[HSEsol] Rb₈Li₈Mg₇RuO₁₆ (Cm): calculated energy gap = 2.69 eV
[r2SCAN+rVV10] (CS₂)(S₁₂) (R3̄m): calculated energy gap = 2.54 eV
[r2SCAN0] barium strontium lutetium oxide (Ba₂₄Sr₁₁LuO₃₆) (Pmmm): calculated energy gap = 0.00 eV
[HSE] barium iron oxide (Ba₄Fe₄O₁₁) (Cmmm): calculated energy gap = 2.01 eV
[r2SCANh] TiBe₁₆Ge₇Si₈P₃₂ (I4̄): calculated energy gap = 1.77 eV
[G0W0 with spin-orbit coupling] CaAg₈Cd₃Si₄Te₈Se₈ (C2): calculated energy gap = 1.38 eV
[HSE] La₇LuTa₈O₈N₁₆ (Cm): calculated energy gap = 2.10 eV
[HSE] Ca7Pt24GeO48 (Cmm2): calculated energy gap = 1.04 eV
[HSE] CuAl₃As₂Se₂ (P4̄m2): calculated energy gap = 2.03 eV
[r²SCAN] Ba₄GeAs₄ (P4̄3n): calculated energy gap = 1.16 eV
[HSE] BiSnSe2F (P4/nmm): calculated energy gap = 1.14 eV
[r²SCAN] Li₂O (lithium oxide) (P4₂/mnm): calculated energy gap = 4.24 eV [expt.: Li2O (Fm-3m): band gap 8.0 eV]